NbW2AlC2 (space group P63/mmc) (fixed ZrW2AlC2 cell) was studied in r2SCAN meta-GGA (remark: doubtful: the average over energy may be far from the value at the Fermi level itself, and can even change the other way), where its near-Fermi-level density of states (DOS, window half-width ≈ 0.4 eV) equals 0.525 states/eV per atom.
Within rev-vdW-DF2, SiSbTe3 (space group Cm) (Cm ordering, 63% unlike pairs) is found to have a V/N of 29.4 Å³/atom.
TiTa3B4 (space group Pmm2) was studied in r2SCAN meta-GGA, where its cell parameter a equals 3.127 Å, its b equals 3.270 Å, its lattice parameter c equals 8.663 Å, its calculated density equals 11.88 g/cm^3, its mean NN distance equals 2.126 Å and its shortest Ta–neighbor distance in the first coordination shell equals 2.385 Å.
Within r2SCAN meta-GGA, half-Heusler NdNiBi is found to have a total magnetic moment per atom of 1.04 μ_B/atom.
Cd2HfTiO6 (space group R3) (ε = +3% along [0001], all other strain components zero) was studied in HSE06+BSE, where its n(589 nm) with excitonic effects equals 2.314.
Ti2Se (space group P63/mmc) was studied in r2SCAN+SOC, where its V/N equals 17.5 Å³/atom. Measurements on Ti2Se (Pnnm) find a volume of 16.46 Å³/atom (diffraction).
Within r2SCAN meta-GGA, Hf4ZrS6Se4 (space group P3m1) is found to have a calculated minimum direct band gap of 1.552 eV.
Within PBEsol+SOC, SnPo (space group F-43m) is found to have a formation energy from the elements of 0.18 eV per atom.
Within r2SCAN meta-GGA, La2Zn5Al3 (space group P-4m2) (at a pressure of 1.5 GPa) is found to have a ΔV/V_0 of -1.888 %.
Rh8Ge (space group I4/mmm) was studied in r2SCAN meta-GGA, where its near-Fermi-level density of states (DOS, window half-width ≈ 0.2 eV) equals 1.437 states/eV per atom, its Hill-averaged shear modulus G_H equals 95.67 GPa, its Young's modulus (Voigt–Reuss–Hill average) equals 256.0 GPa, its second-order elastic constant C11 equals 427.5 GPa, its second-order elastic constant C12 equals 155.2 GPa and its second-order elastic constant C13 equals 209.7 GPa.
Within non-SCC DFTB (tight binding), silica (space group I41/amd) (-0.5% uniaxial strain parallel to [100]) is found to have an elastic strain energy of 0.166 meV atom⁻¹ and an applied uniaxial stress (σ > 0 for tension) of -0.557 GPa.
Within r2SCAN meta-GGA, Ca2LiIn3Al4 (space group P-4m2) is found to have a formation energy from the elements of -0.26 eV per atom.
TaPd (space group P4/nmm) (biaxial ε_∥ = -1.5%, (001) plane) was studied in r2SCAN meta-GGA, where its calculated VBM–CBM gap equals 0.00 eV.
Within HSE06 hybrid DFT, lead zinc tungstate (space group I4/m) (at a pressure of 12 GPa) is found to have a calculated minimum direct band gap of 3.576 eV.
Within r2SCAN meta-GGA, Ta5Nb3Mn4In4 (space group I4mm) (at a pressure of 2.5 GPa) is found to have a cell parameter a of 5.878 Å, a lattice parameter c of 15.49 Å, a calculated density of 11.56 g/cm^3, a mean NN distance of 2.681 Å, a shortest Nb–neighbor distance in the first coordination shell of 2.607 Å and a maximum first-shell Nb–neighbour separation r_max of 3.133 Å.
Within DFT (PBEsol), Ba6Tc2N6O (space group R-3) is found to have a K_0 of 57 GPa.
Mg2SnCdS4 (space group C2/m) was studied in B3LYP, where its calculated VBM–CBM gap equals 1.73 eV.
Within MACE-MPA-0 (machine-learned potential), MoPd6Au2 (space group C2/m) is found to have a K_0 of 170 GPa.
Within HSE06 hybrid DFT, Cs2RbFeF6 (space group I4/m) ((101)-layered antiferromagnetic order) is found to have a max. atomic spin moment m_s of 4.344 μ_B.
Within PBEsol+SOC, CoNi7Si2 (space group I4/mmm) (remark: not the ground state) is found to have a max. atomic spin moment m_s of 1.823 μ_B and a largest magnitude of the atomic orbital moment μ_L of 0.094 μ_B.
PbSi3 (space group Pmmn) was studied in SCAN+rVV10, where its near-Fermi-level density of states (DOS, window half-width ≈ 0.2 eV) equals 0.020 states/eV per atom.
Within DFT (PBEsol), Y2Pt3PdAl2 (space group P3m1) is found to have a V/N of 18.2 Å³/atom.
ordered Sn0.5Ge0.5O2 (space group Cmmm) (biaxial ε_∥ = -1.2%, (100) plane) was studied in CHGNet 0.3.0+D3(BJ) (machine-learned potential), where its V/N equals 10.8 Å³/atom.
Ca2AlNbO6 (space group Fm-3m) was studied in vdW-DF2, where its second-order elastic constant C44 equals 98.88 GPa, its Poisson's ratio from the Hill-averaged bulk and shear moduli equals 0.258, its longitudinal sound velocity v_l (polycrystalline) equals 8.449 km s⁻¹, its transverse elastic wave velocity in the polycrystal equals 4.826 km s⁻¹ and its θ_D from the mean sound velocity equals 698.5 K.
Within PBEsol+DMFT, Fe4Co3Mn (space group I4/mmm) is found to have a maximum PM-phase persistent d-shell moment of 2.047 μ_B and a largest instantaneous d-shell moment m_inst of 2.715 μ_B.
Mg2Co2Pb (space group P4/mbm) was studied in DFT (PBEsol), where its near-Fermi-level density of states (DOS, window half-width ≈ 0.2 eV) equals 0.742 states/eV per atom, its spin polarization ratio near the Fermi energy equals 8.95 %, its Hill-averaged shear modulus G_H equals 32.40 GPa, its Young's modulus (Voigt–Reuss–Hill average) equals 86.41 GPa, its second-order elastic constant C11 equals 143.8 GPa and its second-order elastic constant C12 equals 95.46 GPa.
Within AM05, HfZrTaO6 (space group Cmmm) (remark: doubtful: it includes the strain energy of another functional's geometry) is found to have a formation energy from the elements of -3.20 eV per atom.
TiMnTe4 (space group P-3m1) (+3% biaxial strain in the (0001) plane, other dimensions held) was studied in rev-vdW-DF2, where its mean NN distance equals 2.741 Å, its shortest Ti–neighbor distance in the first coordination shell equals 2.796 Å and its maximum first-shell Ti–neighbour separation r_max equals 2.796 Å.
Within HSE06 hybrid DFT, Au2MnGeSe4 (space group I-42m) is found to have a V/N of 25.4 Å³/atom.
Within HSE06 hybrid DFT, Ca3GeO (space group Imma) (+0.75% uniaxial strain parallel to [010]) is found to have a cell parameter a of 6.658 Å, a b of 9.500 Å, a lattice parameter c of 6.677 Å, a calculated density of 3.285 g/cm^3, a mean NN distance of 2.518 Å and a shortest Ca–neighbor distance in the first coordination shell of 2.363 Å. When Ca3GeO (Imma) is measured, a = 6.69, b = 9.45, c = 6.69 Å (powder X-ray diffraction, on the paper's own axes).
TiPtNi2Si4 (space group Pm) (-1% uniaxial strain parallel to [001]) was studied in r2SCAN meta-GGA, where its cell parameter a equals 5.435 Å, its b equals 3.430 Å, its lattice parameter c equals 5.886 Å, its calculated density equals 7.155 g/cm^3, its mean NN distance equals 2.344 Å and its shortest Si–neighbor distance in the first coordination shell equals 2.276 Å.
Hg3ZnS2Te2 (space group P3m1) (biaxial ε_∥ = -2.4%, (0001) plane) was studied in r2SCAN meta-GGA, where its cell parameter a equals 4.231 Å, its lattice parameter c equals 14.52 Å, its calculated density equals 7.279 g/cm^3, its mean NN distance equals 2.533 Å, its shortest Te–neighbor distance in the first coordination shell equals 2.622 Å and its maximum first-shell Te–neighbour separation r_max equals 2.800 Å.